[HSE06] Ta2RhPd (P4/mmm): lowest ω_opt(Γ) (< 0 if imaginary) = 102.2 1/cm
[LDA] β-Si3N4 (P63/m): calculated min. direct gap = 4.401 eV [lab value: Si3N4 (γ, spinel, Fd-3m): band gap 5.05 eV (direct)]
[PBEsol] TaRh₃ (P6₃/mmc): lowest ω_opt(Γ) (< 0 if imaginary) = 107.8 1/cm
[AM05] Mg₄SSeTe₂ (R3m): directional harmonic mean hole mass ⟨1/m_h*⟩⁻¹ = 0.496 mₑ
[r2SCAN] MoNi (P4/mmm), keeping the MoIr lattice (remark: doubtful: the cells may be in different spin or electronic states, so their differences needn't come from the stated change): mean density of states in a window of roughly ±0.2 eV centred on E_F = 0.850 states/eV per atom, average band velocity magnitude at E_F = 4.482 10⁵ m/s, ħω_p (directional average) = 6.328 eV, Drude ħω_p (ab-plane component) = 6.891 eV, intraband plasma energy for polarisation parallel to the c axis = 5.015 eV, direction-averaged resistivity scaling figure of merit (ρ_0λ) = 7.046 10⁻¹⁶ Ω m²
[GW (G0W0 from HSE06)] K₂Mg₂PSb (P4mm): calculated min. direct gap = 2.455 eV
[PET-OMAD-S (machine-learned potential)] w-BAs: Voigt–Reuss–Hill shear modulus = 106.5 GPa, polycrystalline Young's modulus (Hill) = 255.0 GPa, highest Γ-point phonon frequency of the simulation cell = 711.4 1/cm, ν_VRH = 0.197, longitudinal sound velocity v_l (polycrystalline) = 7.359 km/s, speed of sound (shear waves, polycrystal) = 4.520 km/s [lab value: BAs (cubic, F-43m): Young's modulus 388 GPa (single crystal), Poisson's ratio 0.22; BAs (zincblende, F-43m): shear modulus 128 GPa (single crystal, averaged)]
[r2SCAN+D3(BJ)] VMoO₅ (P4/n): average volume per atom = 12.8 Å^3/atom [lab value: volume 13.30 Å³/atom (diffraction)]
[r2SCAN] Sr₂CaTe₃ (P-3m1): ΔE_f = -2.00 eV/atom
[PBEsol] Na2Mg2SbBi (P4mm): directional harmonic mean hole mass ⟨1/m_h*⟩⁻¹ = 0.338 mₑ, Voigt–Reuss–Hill shear modulus = 15.14 GPa, polycrystalline Young's modulus (Hill) = 38.34 GPa, c11 = 62.10 GPa, c12 = 6.37 GPa
[MACE-MPA-0 (machine-learned potential)] CaAg₂GaGe (I4mm): Voigt–Reuss–Hill shear modulus = 19.45 GPa, polycrystalline Young's modulus (Hill) = 52.19 GPa, c11 = 78.01 GPa, c12 = 34.32 GPa, c13 = 48.59 GPa, c33 = 77.82 GPa
[r2SCAN+rVV10] CdI2-type ZrTe₂, [1-100] axis strained by +4.5%, remaining dimensions unchanged: mean density of states in a window of roughly ±0.2 eV centred on E_F = 0.176 states/eV per atom, average band velocity magnitude at E_F = 3.317 10⁵ m/s
[BEEF-vdW] Ca₄BiTe₂Br (I4/mmm) (remark: doubtful): directional harmonic mean hole mass ⟨1/m_h*⟩⁻¹ = 0.489 mₑ
[PBEsol] SrSnV₂O₈ (P-3m1): ΔE_f = -2.42 eV/atom
[PBEsol] MoAu3 (R-3m) (remark: without LO-TO splitting): top zone-centre optical mode = 202 1/cm
[r2SCAN] MoMn₂Pt (P4/mmm), keeping the CrMn₂Pt lattice (remark: doubtful: a control may not isolate what it is meant to, or may not be quite as described): mean density of states in a window of roughly ±0.2 eV centred on E_F = 0.573 states/eV per atom, average band velocity magnitude at E_F = 3.564 10⁵ m/s, spin polarisation in the vicinity of the Fermi level = -28.97 %, largest local magnetic moment (spin contribution) = 3.167 μB